Calculated properties

Ti2HfMoC4 in P2/m was studied in PBE, where its minimum first-shell coordination distance d_min of Mo equals 2.203 Å and its largest Mo–ligand distance in the first coordination shell equals 2.209 Å.

Na4AlVO6 in F222 was studied in SevenNet-l3i5 (machine-learned potential), where its volume per atom equals 10.7 Å³/atom.

Within PBEsol, CdIn2O4 in Imma is found to have a largest Cd–ligand distance in the first coordination shell of 2.326 Å.

Within LDA, IrCo3 in Cmmm is found to have a net magnetization of 1.21 μB/atom.

wurtzite gallium(III) nitride ((0001)-plane biaxial strain: +1.5%) was studied in PBEsol, where its unit-cell parameter a equals 3.229 Å, its unit-cell parameter c equals 5.147 Å, its D_calc equals 5.983 g/cm3, its mean NN distance equals 1.957 Å, its minimum first-shell coordination distance d_min of Ga equals 1.957 Å and its largest Ga–ligand distance in the first coordination shell equals 1.964 Å. When unstrained GaN (hexagonal, P63mc) is measured, a = 3.19, c = 5.18 Å and the density is 6.1 g/cm³ (293 K).

Ag2PbSi in P6_3/mmc was studied in MACE-MPA-0 (machine-learned potential) (remark: without LO-TO splitting), where its highest-frequency Γ mode without LO–TO splitting equals 169 cm⁻¹.

Within HSE06@PBE, In5AlP6 in P-4m2 (uniaxial [001] strain of -1.2%) is found to have a theoretical band gap Eg of 1.48 eV.

MgSnZnO3 in P3m1 was studied in r2SCAN, where its volume per atom equals 14.8 Å³/atom.

Within PET-OMat-S (machine-learned potential), VCrMo4N6 in P3m1 (remark: without LO-TO splitting) is found to have a highest-frequency Γ mode without LO–TO splitting of 587 cm⁻¹.

Rb4MoS4 in P-43m was studied in MS2, where its orientationally averaged effective hole mass (harmonic average) equals 2.473 m_0 and its largest local spin magnetic moment μ_spin equals 1.385 Bohr magnetons.

Fe2Pd in P-3m1 was studied in PBEsol, where its net magnetization equals 1.93 μB/atom.

wurtzite BP in P63mc was studied in r2SCAN, where its theoretical band gap Eg equals 1.19 eV. In the lab, BP (zinc blende, F-43m) shows a band gap of 2.0 eV.

GeSiO4 in P6_3 (external pressure of 9 GPa) was studied in PBE, where its volume change equals -14.28 %.

Within PBEsol, a nanosheet of In3Al2GaSe6 (both in-plane lattice constants changed by +2.25%) (remark: doubtful) is found to have an electron affinity χ of 4.60 eV.

Within PBEsol, Pb2LaTaO6 in Pmm2 is found to have a unit-cell parameter a of 3.951 Å, a cell parameter along the b axis of 7.963 Å, a unit-cell parameter c of 5.450 Å, a D_calc of 8.039 g/cm3 and a mean NN distance of 2.080 Å.

Within rev-vdW-DF2, TiF2Cl2 in Cmmm ((010)-plane biaxial strain: +1%) is found to have a volume per atom of 23.1 Å³/atom.

CuSn4 in Ccce (+3% biaxial strain parallel to (010), zero out-of-plane strain) was studied in MACE-MPA-0 (machine-learned potential), where its E_strain equals 14.02 meV atom⁻¹ and its mean biaxial stress (tension positive) equals 2.747 GPa.

Within HSE06@PBE, cubic cesium silver antimony chloride (+2% biaxial strain parallel to (110), zero out-of-plane strain) is found to have a theoretical band gap Eg of 2.24 eV.

LiRuIn2 in Fm-3m (+4.5% biaxial strain in the (110) plane) was studied in SevenNet-0 (machine-learned potential), where its E_strain equals 19.68 meV atom⁻¹ and its mean biaxial stress (tension positive) equals 3.691 GPa.

Within PBEsol, CdHgZn3S5 in R3m is found to have a volume per atom of 21.5 Å³/atom.

CsCl-type cesium iodide in Pm-3m was studied in PBEsol+D3(BJ), where its volume per atom equals 42.6 Å³/atom. In the lab, it shows a volume of 47.62 Å³/atom (diffraction).

Within r2SCAN, NbCo2Ru in P4/mmm is found to have a volume per atom of 12.7 Å³/atom.

3R-silver nickelate in R-3m (uniaxial [11-20] strain of -1.6%) was studied in PBE, where its theoretical band gap Eg equals 0.00 eV.

Within LDA, AlB2N3 in Amm2 is found to have a theoretical direct band gap of 3.184 eV.

BST50 in P4mm was studied in PW91, where its theoretical band gap Eg equals 1.80 eV. Measurements on Ba0.5Sr0.5TiO3 (alloy, Pm-3m) find an optical gap of 3.96 eV (film).

CdHgZnTe3 in P3m1 was studied in r2SCAN, where its orientationally averaged effective hole mass (harmonic average) equals 0.121 m_0, its isotropic shear modulus μ (Hill approximation) equals 16.23 GPa, its Hill-averaged Young's modulus equals 43.21 GPa, its elastic modulus C11 equals 67.07 GPa and its elastic modulus C12 equals 31.05 GPa.

LaIn3 in Pm-3m was studied in PBE, where its D_calc equals 7.259 g/cm3, its mean NN distance equals 3.394 Å, its unit-cell parameter a equals 4.800 Å and its avg. NN distance at the In site (12 neighbors) equals 3.394 Å. As measured, LaIn3 (Pm-3m) has a = 4.739 Å.

CaZn5 in P6/mmm was studied in r2SCAN (remark: doubtful: it includes the strain energy of another functional's geometry), where its formation enthalpy equals -0.25 eV/atom. As measured, it has a formation enthalpy of -138.1 kJ/mol (ξ).

LaLuNb2O8 in I-4 was studied in AM05, where its volume per atom equals 12.8 Å³/atom.

LaAgSb2 in P4/nmm was studied in MACE-MPA-0 (machine-learned potential), where its volume per atom equals 27.1 Å³/atom.

Within PBEsol, GeSi4 in R3m (uniaxial [11-20] strain of +3%) is found to have a volume per atom of 20.8 Å³/atom.

Within PBEsol, Co2Ni3Si10 in I4/mmm ((001)-plane biaxial strain: -0.75%) is found to have a strain perpendicular to the (001) plane of 0.850 %.